compound; space group; functional; mean atomic volume [Å^3/atom]; observed
BaCdS2; #36; vdW-DF-cx; 26.4; BaCdS2 (Pnma): volume 26.38 Å³/atom (diffraction)
YRhH3; #221; PBEsol; 9.5; -
SnSO4; #11; r2SCAN+rVV10; 14.5; SnSO4 (Pnma): volume 13.87 Å³/atom (diffraction)
C14 HfAl2; #194; r2SCAN; 17.1; -
BaSr3H4I4; #99; r2SCAN; 27.7; -
KAsH2; P21/m; r2SCAN+rVV10; 20.6; -
NaLi3SiO4; I4/m; r2SCAN; 10.0; NaLi3SiO4 (I41/a): volume 10.20 Å³/atom (293 K, diffraction)
α-MoO3; #62; r2SCAN+rVV10; 12.4; volume 12.68 Å³/atom (diffraction)
TeO2; #15; PBEsol; 16.0; TeO2 (P41212): volume 14.66 Å³/atom (diffraction)
LaPtN; #123; r2SCAN; 18.2; -
Ni2BeSi; #225; r2SCAN; 9.8; -
InBr; #225; r2SCAN; 36.4; InBr (Cmcm): volume 32.67 Å³/atom (diffraction)
BeSiP2; #33; r2SCAN; 16.7; -
Sc3CdN; Pm-3m; r2SCAN; 17.7; -
YSe; #194; r2SCAN; 24.3; YSe (Fm-3m): volume 23.19 Å³/atom (diffraction)
NO2Cl; #4; optB86b-vdW; 17.9; -